compound & symmetry & system & observed & functional & remark & result \\
\hline
PtSSe & P6$_3$mc, No. 186 & same cell size and shape as HfSSe & - & r2SCAN+rVV10 & - & directional harmonic mean hole mass ⟨1/m$_h$*⟩⁻¹ 1.325 mₑ; elastic stiffness coefficient c$_{11}$ 133.0 GPa; elastic stiffness coefficient c$_{12}$ 31.46 GPa; elastic stiffness coefficient c$_{13}$ -0.83 GPa; elastic stiffness coefficient c$_{33}$ -1.62 GPa \\
Ca3SO6 & R-3 & on the lattice of Ca3SeO6 & - & LAK & - & calculated band gap E$_g$ 3.99 eV \\
L12 Mn$_3$Ge & Pm$\bar{3}$m, No. 221 & - & Mn3Ge (D0_22, I4/mmm): saturation moment per atom 0.23 μB (298 K, composition Mn3.4Ge) & GAM & - & magnetic moment 2.75 μB/atom \\
C$_4$F$_{12}$O$_5$Sb$_2$ & C2/c, No. 15 & at 2 GPa & - & HSE06+D3(BJ) & - & lowest optical phonon frequency at Γ (imaginary shown as negative) 35.07 1/cm \\
In$_5$AlP$_5$As & P3m1, No. 156 & same cell size and shape as In$_5$AlP$_5$Sb & - & evGW0@PBEsol & - & calculated band gap E$_g$ 0.80 eV \\
Ru$_6$PtNi$_2$ & P$\bar{3}$m1, No. 164 & - & - & HISS & - & electronic density of states near the Fermi level (within about 0.2 eV) 0.789 states/eV per atom \\
In$_2$Ga$_3$Al$_2$P$_7$ & R3m, No. 160 & uniaxial [1$\bar{1}$00] strain of -1.5% & - & DFT (r2SCAN) & - & cell parameter along the c axis 68.06 angstrom; density ρ 3.888 g/cm^3; mean nearest-neighbour distance 2.378 angstrom; min. Ga–1NN distance 2.349 angstrom; distance from Ga to its farthest first-shell neighbor 2.399 angstrom; average lateral strain 0.366 % \\
alpha-PbO2-type SnO2 & Pbcn & +2.4% uniaxial strain along [001], other dimensions held & - & LAK & - & optical transition energy (median) 9.765 eV \\
HfFe$_2$ & Fd$\bar{3}$m, No. 227 & spin-parallel state & HfFe2 (Fd-3m): a = 7.02 Å & DFT (PBEsol) & - & a 6.873 angstrom; density ρ 11.88 g/cm^3; mean nearest-neighbour distance 2.570 angstrom \\
C10H10I4N2Pt & C2/m & - & - & r2SCAN+D3(BJ) & doubtful & directional harmonic mean hole mass ⟨1/m$_h$*⟩⁻¹ 1.566 mₑ \\
Ag$_6$Cu & C2/m, No. 12 & - & - & GFN1-xTB (tight binding) & - & mean atomic volume 18.3 Å^3/atom \\
CoNiInSb & Pmma & -1.5% biaxial strain in the (100) plane & - & DFT (PBEsol) & - & magnetic moment 0.11 μB/atom \\